Calculated properties

* Al4CO4 (aluminum tetraoxycarbide) (Cmc21), (010) surface, 8.6 Å film: DFT-PBEsol ionization potential 5.56 eV
* TaNbIn (I4mm), (100) surface, 8.7 Å film: DFT-r2SCAN mean distance to the closest neighbouring atom 2.781 Å, slab thickness between the outermost nuclei 7.106 Å, min. internuclear distance 2.648 Å
* Ag3Cu (P-6m2), (11-20) surface, 7.0 Å film: DFT-PBEsol (remark: doubtful: the cells may differ in a second way, such as a distortion that only some of them made, so their differences needn't come from the stated change) surface energy 1.15 J m-2
* Sc2InAlN4 (Pmm2): DFT-r2SCAN a-axis lattice constant 3.138 Å, lattice constant b 4.482 Å, cell length c 12.57 Å
* Sr2In2Al (C2/m): OFR2 N(E) within ~0.2 eV of E_F 0.476 states/eV per atom
* MgLaPt4Al2 (R-3m), neutral La-on-Mg antisite (La_Mg), 32-atom cell: DFT-r2SCAN avg. 1NN radial relaxation around the defect (+ outward, − inward) 0.172 Å, maximum host-atom displacement 0.196 Å
* inverse Heusler Fe2CoSi (F-43m), Rh substituting for Co, 1 in 8: DFT-PBEsol N(E) within ~0.4 eV of E_F 0.582 states/eV per atom, near-E_F spin polarization 2.07 %, net spin magnetic moment per cell 38.98 Bohr magnetons, maximum site-projected spin moment 2.657 Bohr magnetons
* TaNiGa (P31m): DFT-r2SCAN N(E) within ~0.4 eV of E_F 0.513 states/eV per atom
* Sr3P2 (strontium phosphide) (P-3m1), (10-10) surface, 8.8 Å film: mBEEF electron affinity (EA) 3.45 eV
* Hf2IrCo2, (100) film, about 10 Å thick (on the ordered crystal's own axes), with Ni for the outermost Co: DFT-PBEsol calculated band-gap energy 0.00 eV
* L12 CrPt3: DFT-r2SCAN V/N 14.8 Å³ per atom [expt.: volume 14.52 Å³/atom (diffraction)]
* WAl5 (P6322), Zn replacing Al (Zn_Al) (site 1 of 3), 1 in 40: SG4 N(E) within ~0.4 eV of E_F 0.184 states/eV per atom
* La2Sc2BiSb (I4mm), (100) surface, 6.8 Å film: vdW-DF3-opt2 calculated band-gap energy 0.00 eV
* Zn2GaPN4 (I-4), (100) surface, 8.9 Å film: DFT-HSE06 ionization potential 6.87 eV
* MgCd2Zn2Se5 (R3m), neutral Se interstitial, 40-atom cell, from the pure elements: DFT (LDA) (remark: doubtful: it includes the strain energy of another functional's geometry) formation energy E_f 1.38 eV
* HfNbN2 (P-6m2), P replacing N (P_N) (next to 3 Hf and 3 Nb), 1 in 24: PET-MAD-S 1.6 (machine-learned potential) energy of substitution 3.69 eV
* Nb2Cu (I4/mcm), (101) surface, 13.3 Å film: PET-MAD-S 1.6 (machine-learned potential) surface energy 2.32 J m-2
* Rb2NiBr4Cl2 (I4/mmm), (101) surface, 11.6 Å film: DFT-r2SCAN ionization potential 6.14 eV
* ordered Li0.5Na0.5PbCl3 (R3): DFT-HSE06 calculated band-gap energy 4.77 eV
* ordered BiSbS1.5Se1.5, neutral Se monovacancy (V_Se) (next to 3 Bi and 2 Sb) in a sheet, 30-atom cell: DFT-HSE06 electron affinity (EA) 4.20 eV
* AuAg2In (P-3m1): HSEsol N(E) within ~0.2 eV of E_F 0.242 states/eV per atom, Fermi-surface average of v_F 12.40 10⁵ m/s
* NbCr (Pm-3m), (110) surface, 4.3 Å film: DFT-r2SCAN N(E) within ~0.2 eV of E_F 1.000 states/eV per atom, near-E_F spin polarization -23.59 %, maximum site-projected spin moment 2.536 Bohr magnetons
* ordered CoSeBr0.25Cl0.75 (P1): r2SCAN+rVV10 (remark: doubtful) orientationally averaged effective hole mass (harmonic average) 2.599 mₑ
* YbOs2Si2 (I4/mmm), Ga replacing Si (Ga_Si), 1 in 10: DFT-PBEsol energy of substitution 1.29 eV
* TiSn3NbS10 (P3m1), neutral S monovacancy (V_S) (site 7 of 10), 45-atom cell: HSE06+D3(BJ) N(E) within ~0.4 eV of E_F 0.141 states/eV per atom
* LuO2 (C2/m), As replacing O (As_O) (next to 1 O), 1 in 16: DFT-r2SCAN net spin magnetic moment per cell 1 Bohr magnetons, maximum site-projected spin moment 0.152 Bohr magnetons
* V12Al3Ge (Pmmm), neutral vanadium monovacancy (v_V) (site 3 of 5), 32-atom cell: rMS-RPBEl N(E) within ~0.4 eV of E_F 1.255 states/eV per atom
* Ti2Ni9Zn (P4/mmm), neutral Ti monovacancy (V_Ti), 48-atom cell: DFT-PBEsol (remark: doubtful) N(E) within ~0.4 eV of E_F 0.979 states/eV per atom, net spin magnetic moment per cell 6.866 Bohr magnetons, maximum site-projected spin moment 0.380 Bohr magnetons
* Ca2MgCu4 (I4/mcm), (101) surface, 12.0 Å film: DFT-PBEsol E_vac − E_F 3.44 eV
* LaAlPb2 (P-3m1): DFT-PBEsol N(E) within ~0.4 eV of E_F 0.556 states/eV per atom, frequency of the highest optical mode at Γ in the computed cell 224.1 cm⁻¹
* CuIn (I4/m), (100) surface, 14.1 Å film: DFT-HSE06 N(E) within ~0.2 eV of E_F 0.332 states/eV per atom
* PtNi6 (R-3m): DFT-PBEsol magnetic moment per atom 0.59 μB per atom